Within GFN1-xTB (tight binding), As substituting for Ge in GeSi7 in R3 (1 in 4) is found to have a DOS within ~0.4 eV of EF of 0.236 states/eV per atom.

A (110) film of CoFe (about 8 Å thick, with Al for the outermost Fe) was studied in LDA, where its DOS within ~0.2 eV of EF equals 0.743 states/eV per atom, its spin polarization near the Fermi level equals -18.93 % and its largest local magnetic moment (spin contribution) equals 2.553 μ_B.

Within PBEsol, the (11-20) facet of MnFe3 in P-6m2 (4.9 Å film) (remark: doubtful: the cells may differ in a second way, such as a distortion that only some of them made, so their differences needn't come from the stated change) is found to have a WF of 4.61 eV.

A sheet of NbSSe in P-3m1 (4 layers) was studied in PBE+D3(BJ), where its energy of cleavage equals 0.55 J/m^2.

As_Te in BiSbSe2Te in R3m (1 in 7) was studied in r2SCAN+D4 (remark: doubtful: it includes the strain energy of another functional's geometry), where its substitution energy equals 0.85 eV.

A sheet of Mo4Se5STe2 was studied in LAK (remark: doubtful: it includes the strain energy of another functional's geometry), where its ΔE_mix vs. isostructural 2D Mo2S3Te and 2D Mo2Se3Te equals 1.527 meV atom⁻¹.

Bi_Sb in Li2AgSb in Cmcm (1 in 8) was studied in PBE, where its substitution energy equals 0.34 eV.

Within PBE, the (110) facet of ordered Si0.5Ge0.5C in P4/mmm (8.5 Å film) is found to have a surface formation energy of 0.76 J/m^2.

KRbHfCl6 in F-43m was studied in PBE, where its elastic Debye temperature θD equals 140.2 K.

The (001) surface of B20 NiSi in P213 (4.5 Å film) was studied in r2SCAN+rVV10, where its DOS within ~0.2 eV of EF equals 0.396 states/eV per atom.

Experimentally, GaAs (F-43m) has a band gap of 1.42 eV (zincblende, 300 K, spectroscopic ellipsometry). zinc-blende GaAs in F-43m was studied in PBEsol+D3(BJ)+SOC (remark: doubtful: the gap is so narrow that the bands may be crossed or inverted), where its calculated band gap equals 0.04 eV.

Within PBE, the (11-20) surface of Ga3Al2P5 in R3m (5.8 Å film) is found to have an average nearest-neighbor distance ⟨dNN⟩ of 2.357 Å, a film thickness (nucleus to nucleus) of 4.316 Å and a closest atom–atom distance of 2.331 Å.

Within PBEsol, Zn_Ge in TiRuGe in P4/nmm (1 in 8) is found to have a DOS within ~0.4 eV of EF of 0.584 states/eV per atom.

I substituting for Te in PtTe2 in P-3m1 (1 in 18) was studied in PBE+D3(BJ), where its DOS within ~0.4 eV of EF equals 0.412 states/eV per atom.

Within HSE06@PBE, the (11-20) facet of Cd2HgS2Se in P3m1 (4.3 Å film) is found to have an IP of 6.39 eV.

Within r2SCAN, V_Sn× in GaSnTe2 in P4/mmm (32-atom cell) is found to have a DOS within ~0.4 eV of EF of 0.464 states/eV per atom.

Nb3CN2 in P-6m2 was studied in r2SCAN, where its DOS within ~0.4 eV of EF equals 0.372 states/eV per atom.

Within SevenNet-0 (machine-learned potential), the (010) surface of Au2O3 in Fdd2 (6.4 Å film) is found to have a surface formation energy of 0.68 J/m^2.

In_Zr× (site 1 of 2) in ScInZr2N4 in R3m (32-atom cell) was studied in r2SCAN+rVV10, where its DOS within ~0.4 eV of EF equals 0.164 states/eV per atom.

Within GFN1-xTB (tight binding), Cl_Se (next to 3 Nb) in NbMoSe4 in P-6m2 (1 in 16) (remark: doubtful: it relaxed to a cell whose proportions differ from the given one's by over 8%) is found to have a DOS within ~0.4 eV of EF of 0.472 states/eV per atom.

Br substituting for Te (3-fold site) in PtPdTe2S2 in Pm (1 in 8) was studied in PBE+D3(BJ), where its unit cell dimension a equals 4.724 Å, its lattice parameter b equals 3.805 Å, its average distance from the impurity site to the 3 nearest atoms equals 2.599 Å and its relative change in volume per atom equals 0.768 %.

Within optB88-vdW, the (11-20) surface of ZrSiC2 in R3m (8.2 Å film) is found to have a calculated band gap of 0.77 eV.

As measured, bulk PbHfO3 (perovskite, Pbam) has a band gap of 3.4 eV (optical measurement). Within PBEsol, the (001) surface of PbHfO3 in Pnma (11.6 Å film) is found to have a calculated band gap of 2.08 eV.

Within RPBE, a sheet of AlFeP2S6 is found to have a largest local magnetic moment (spin contribution) of 2.752 μ_B.

Mo3VS8 in Pmm2 was studied in PBE (remark: doubtful: it includes the strain energy of another functional's geometry), where its heat of formation equals -0.90 eV per atom.

Within PBEsol, the (11-20) facet of HfAl in P-6m2 (7.7 Å film) (remark: doubtful: it includes the strain energy of another functional's geometry) is found to have a surface formation energy of 1.62 J/m^2.

Within PBE, TiMo3CN in Imm2 is found to have a DOS within ~0.2 eV of EF of 0.480 states/eV per atom.

V_Co× (4-fold site) in spinel cobaltosic oxide (28-atom cell, Co-rich) was studied in PBE, where its E_form equals 1.64 eV.

InGaAlSb3 in Cm was studied in PBEsol, where its unit cell dimension a equals 14.67 Å, its lattice parameter b equals 4.424 Å and its c-axis lattice parameter equals 6.262 Å.

Au4O3S3 in C2 was studied in LDA, where its unit cell dimension a equals 10.83 Å, its lattice parameter b equals 4.496 Å, its c-axis lattice parameter equals 8.427 Å, its crystal density equals 9.530 g/cm^3, its average nearest-neighbor distance ⟨dNN⟩ equals 2.105 Å and its ∠(a, c) of the conventional cell equals 127.7 °.

Within MACE-MPA-0 (machine-learned potential), Sr2HfTiO6 in I4/m is found to have a heat of formation of -3.41 eV per atom.

CsKPdBr4 in Pmmm was studied in PET-OMAD-S (machine-learned potential), where its incompressibility equals 11 GPa.